DFT results

B6PAs3Sb2 (P3m1) was studied in r2SCAN, where its formation energy equals 0.08 eV/atom.

Within SCAN, VMo (Fd-3m) (remark: doubtful: it includes the strain energy of another functional's geometry) is found to have a formation energy of -0.11 eV/atom.

Within PBEsol, Sr2PtZn (R3m) is found to have a formation energy of -0.56 eV/atom.

Mo2BGe (P63/mmc) was studied in PBEsol, where its formation energy equals -0.29 eV/atom.

Within rVV10, NiSi2 (Cmce) is found to have a formation energy of -0.18 eV/atom. In experiments on NiSi2 (Fm-3m), the formation enthalpy is -86.5 kJ/mol (298 K).

LaSO (Cmce) was studied in PBEsol, where its formation energy equals -2.71 eV/atom.

Ac2NSeI (C2/m) was studied in PET-MAD-S 1.6 (machine-learned potential), where its formation energy equals -1.92 eV/atom.

In2Al4N3P3 (P3m1) was studied in MACE-MPA-0 (machine-learned potential), where its formation energy equals -0.46 eV/atom.

LiAlS2 (I-42d) was studied in rev-vdW-DF2, where its formation energy equals -1.45 eV/atom.

Within SCAN+rVV10, Al2Ge4O11 (P-1) (remark: doubtful: it includes the strain energy of another functional's geometry) is found to have a formation energy of -2.24 eV/atom.

CaSe3 (Cmcm) was studied in HSE06, where its formation energy equals -0.92 eV/atom.

Within r2SCAN, LaZrNi2Ge2 (P-3m1) is found to have a formation energy of -0.81 eV/atom.

HfIr2In (I4/mmm) was studied in OFR2, where its formation energy equals -0.73 eV/atom.

Within HSE06, HfIr2Si2 (I4/mmm) is found to have a formation energy of -1.02 eV/atom.

Cs2SN2 (R-3m) was studied in BEEF-vdW, where its formation energy equals -0.68 eV/atom.

Within r2SCAN+SOC, BaCaBiF (P4/nmm) is found to have a formation energy of -2.21 eV/atom.

Ti4In3 (P6/mmm) was studied in PET-MAD-S 1.6 (machine-learned potential), where its formation energy equals -0.09 eV/atom.

CsSiSe3 (P-1) was studied in PBEsol, where its formation energy equals -0.75 eV/atom.

Zr4S5Se3 (Pm) was studied in optB88-vdW (remark: doubtful: it includes the strain energy of another functional's geometry), where its formation energy equals -1.73 eV/atom.

Within r2SCAN, CdCaTe2 (P4/mmm) is found to have a formation energy of -1.12 eV/atom.

TaZnGa2 (P4/mmm) was studied in rev-vdW-DF2, where its formation energy equals -0.06 eV/atom.

Within r2SCAN, LiScSSe (P3m1) is found to have a formation energy of -1.91 eV/atom.

Within r2SCAN, Cd6ZnSe3Te4 (R3m) is found to have a formation energy of -0.64 eV/atom.

ZrHf2Ru (P4mm) was studied in r2SCAN+SOC, where its formation energy equals -0.34 eV/atom.

Pb2Bi2STe4 (R3m) was studied in rVV10, where its formation energy equals -0.30 eV/atom.

Within HSE06, PdCu5 (Cmmm) is found to have a formation energy of -0.11 eV/atom.

Within r2SCAN+D3(BJ), MoTaSe4 (P-6m2) is found to have a formation energy of -0.83 eV/atom.

Within r2SCAN+SOC, CdHg3SeTe3 (Amm2) is found to have a formation energy of -0.33 eV/atom.

Within TM, ZrHf2Se4Te2 (P3m1) (remark: doubtful: it includes the strain energy of another functional's geometry) is found to have a formation energy of -1.22 eV/atom.

Within LDA, orthorhombic BaSi2 (remark: doubtful: it includes the strain energy of another functional's geometry) is found to have a formation energy of -0.37 eV/atom. Experiment gives it a formation enthalpy of -140 kJ/mol (powder, Knudsen effusion vapour pressures).

Ga5AlAs4Sb2 (P3m1) was studied in WC (remark: doubtful: it includes the strain energy of another functional's geometry), where its formation energy equals -0.23 eV/atom.

WCo (P4/mmm) was studied in LDA, where its formation energy equals -0.03 eV/atom.